tetragonal Ti4CoNiCu2 (P4mm, no. 99), +3.6% biaxial strain in the (110) plane
functional: DFT (PBE)
length of lattice vector a: 3.096 Å
unit cell dimension c: 12.21 Å
D_calc: 6.201 g/cm³
average nearest-neighbor distance: 2.531 Å
shortest Ni–neighbor distance in the first coordination shell: 2.500 Å
first-shell Ni bond distance (max.): 3.143 Å

trigonal Ba3SrTa2O9 (P-3m1, no. 164), -2% biaxial strain in the (11-20) plane
functional: DFT (PBEsol)
length of lattice vector a: 5.877 Å
unit cell dimension c: 7.424 Å
D_calc: 7.390 g/cm³
average nearest-neighbor distance: 2.165 Å
shortest Ba–neighbor distance in the first coordination shell: 2.821 Å
first-shell Ba bond distance (max.): 3.024 Å
measured: unstrained Ba3SrTa2O9 (P-3m1): a = 5.95, c = 7.47 Å (powder)

rhombohedral Zn2AsI (R3m, no. 160), +1% biaxial strain in the (0001) plane
functional: DFT (PBEsol)
length of lattice vector a: 4.198 Å
unit cell dimension c: 21.34 Å
D_calc: 5.088 g/cm³
average nearest-neighbor distance: 2.477 Å
shortest As–neighbor distance in the first coordination shell: 2.345 Å
first-shell As bond distance (max.): 2.425 Å

trigonal Sn2SiGe3 (P3m1, no. 156)
functional: DFT (PBE)
length of lattice vector a: 4.248 Å
unit cell dimension c: 10.45 Å
D_calc: 4.917 g/cm³
average nearest-neighbor distance: 2.576 Å

trigonal ordered Sn0.2Si0.8C (P3m1, no. 156)
functional: DFT (PBE)
length of lattice vector a: 3.198 Å
unit cell dimension c: 13.15 Å
D_calc: 4.150 g/cm³
average nearest-neighbor distance: 1.913 Å

Cs2LiTiF6 (Fm-3m), at 3 GPa
functional: DFT (PBEsol)
length of lattice vector a: 8.358 Å
D_calc: 4.945 g/cm³
average nearest-neighbor distance: 2.202 Å
average Li-site bond length (6 nearest neighbors): 2.191 Å

orthorhombic ordered Mg0.2Zn0.8O (Imm2, no. 44)
functional: DFT (PBEsol)
length of lattice vector a: 3.233 Å
length of lattice vector b: 16.12 Å
unit cell dimension c: 4.544 Å
D_calc: 5.129 g/cm³
average nearest-neighbor distance: 1.970 Å

Heusler ZrCu2Al (Fm-3m, no. 225)
functional: DFT (PBEsol)
length of lattice vector a: 6.175 Å
D_calc: 6.919 g/cm³
average nearest-neighbor distance: 2.674 Å
measured: a = 6.216 Å